Calculated properties

CoNi5 (Cmmm, No. 65) by DFT-PBEsol → V/N 10.4 Å³/atom
Al4CoRu3 (I4/mmm, No. 139), ε_biax = +0.5% in the (110) plane by MACE-MPA-0 (machine-learned potential) → V/N 13.3 Å³/atom
CrCuIn2S4 (Amm2, No. 38) by MACE-MPA-0 (machine-learned potential) → V/N 23.3 Å³/atom
CuS4W (P2/c, No. 13), pressure: 2 GPa by hybrid DFT (HSE06) → V/N 18.2 Å³/atom
Sc6Te2Zn (P-62m, No. 189) by DFT-PBEsol → V/N 21.5 Å³/atom
Cu4Nb (I4/m, No. 87) by PET-OMat-S (machine-learned potential) → V/N 13.2 Å³/atom
O6PbSr2Zr (C2/m, No. 12) by TM → V/N 14.4 Å³/atom
Hg2Te5Zn3 (R3m, No. 160) by PET-MAD-S 1.6 (machine-learned potential) → V/N 31.2 Å³/atom
HfSe10Zr (Amm2, No. 38), ε_biax = -2.4% in the (001) plane by optPBE-vdW → V/N 26.4 Å³/atom
Ca2Rh (I4/mmm) by PET-OMat-S (machine-learned potential) → V/N 27.4 Å³/atom
CN2Na2 (C2/m, No. 12), ε_biax = -1% in the (001) plane by DFT-PBEsol → V/N 12.7 Å³/atom
SeZn (I4/m, No. 87) by PET-OMAD-S (machine-learned potential) → V/N 26.7 Å³/atom [lab value: SeZn (F-43m): volume = 22.55 Å³/atom (diffraction)]